LiBaPrTeO6 (F-43m); LDA+U (remark: doubtful); net magnetic moment μ 0.20 μ_B/atom
ordered Ge0.125Si0.875 (C2/m), under biaxial strain of -1.5% in the (010) plane; Tersoff (force field); average volume per atom 19.9 Å³ per atom
AlB2N2P (Imm2), under biaxial strain of -3.6% in the (001) plane; DFT (PBEsol); average volume per atom 12.3 Å³ per atom
TiSiO4 (titanium orthosilicate) (C2), under biaxial strain of +1% in the (010) plane; rigid-ion Morse (force field); average volume per atom 14.2 Å³ per atom
Mg2GeO4 (magnesium orthogermanate) (P-3m1), under uniaxial strain of +0.8% in the [11-20] direction; r2SCAN meta-GGA; average lateral strain -0.203 %
CsTe2O6 (Fd-3m); DFT-LDA; electronic density of states near the Fermi level (within about 0.4 eV) 0.066 states/eV per atom
MnGe3Se3Te (P4/mmm); MACE-MPA-0 (machine-learned potential) (remark: not the ground state); C44 22.02 GPa; Poisson's ratio (Voigt–Reuss–Hill average) 0.271; vL (polycrystal) 4.287 km s⁻¹; shear sound speed (polycrystalline) 2.402 km s⁻¹; θD from the mean sound velocity 279.8 K
AgBiO2 (R-3m), under biaxial strain of +1.5% in the (0001) plane; PBE+D3(BJ) (remark: without LO-TO splitting); highest Γ-point phonon frequency 535 cm^-1
CrTaO4 (chromium(III) tantalate) (Cmmm), under biaxial strain of -3% in the (001) plane; PBEsol+U; net magnetic moment μ 0.50 μ_B/atom
B2 PdAl (Pm-3m), under biaxial strain of -1% in the (110) plane; DFT (PBEsol); electronic density of states near the Fermi level (within about 0.2 eV) 0.308 states/eV per atom; average Fermi velocity 10.63 10⁵ m/s; strain energy per atom 2.415 meV per atom; mean biaxial stress (tension positive) -2.853 GPa
KCa4AsO3 (P-6m2); MACE-MPA-0 (machine-learned potential); C44 12.77 GPa; Poisson's ratio (Voigt–Reuss–Hill average) 0.321; vL (polycrystal) 4.960 km s⁻¹; shear sound speed (polycrystalline) 2.546 km s⁻¹; θD from the mean sound velocity 293.4 K
Mn2AlP2 (Cmmm); DFT-LDA (remark: doubtful: it includes the strain energy of another functional's geometry); enthalpy of formation 0.01 eV/atom
LuGa3 (Pm-3m); DFT-LDA (remark: doubtful); average Fermi velocity 7.785 10⁵ m/s
GeBi2S2Te2 (R3m); r2SCANh; theoretical minimum direct energy gap 1.057 eV
2H-tungsten(IV) selenide (P63/mmc), under biaxial strain of +1% in the (0001) plane; r2SCAN meta-GGA; theoretical energy band gap 0.97 eV [observed: unstrained WSe2 (layer-type, P63/mmc): band gap = 1.2 eV]
Pt6CuAl (P4/mmm); MACE-MPA-0 (machine-learned potential) (remark: without LO-TO splitting); highest Γ-point phonon frequency 207 cm^-1
PtPdNiSi6 (Imm2); r2SCAN meta-GGA; crystal density 6.504 g/cc; mean distance to the closest neighbouring atom 2.376 Å; unit-cell edge length a 3.953 Å; lattice parameter b 5.719 Å; unit cell dimension c 11.94 Å; mean bond length between the Pt site and its 8 nearest neighbours 2.500 Å
SrSnRhO4 (I4mm); DFT (PBEsol); crystal density 6.756 g/cc; mean distance to the closest neighbouring atom 2.070 Å; unit-cell edge length a 3.883 Å; unit cell dimension c 12.17 Å; mean bond length between the Sn site and its 9 nearest neighbours 2.575 Å
VWC (Pmn21), under uniaxial strain of +0.8% in the [100] direction; DFT (PBEsol); average volume per atom 11.6 Å³ per atom
Sc4InAlN6 (Cm); DFT (PBEsol); minimum first-shell coordination distance d_min of In 2.256 Å; longest In bond length in the first coordination shell 2.301 Å
ordered In0.5Ga0.5S, sheet, lattice fixed to that of InGaSe2; DFT (PBEsol) (remark: doubtful); IP 6.05 eV
FePt3B4 (Pm); DFT (PBEsol); electronic density of states near the Fermi level (within about 0.2 eV) 0.361 states/eV per atom; near-EF spin polarization -5.24 %; maximum local spin moment 0.770 Bohr magnetons
ilmenite potassium metaantimonate; r2SCAN meta-GGA; electron band mass 0.45 m_e
alpha-trisilicon tetranitride (P31c), under biaxial strain of -2.25% in the (0001) plane; HSE06@PBE; theoretical energy band gap 6.55 eV [observed: unstrained Si3N4 (P31c): optical gap = 5.6 eV (powder, diffuse reflectance edge)]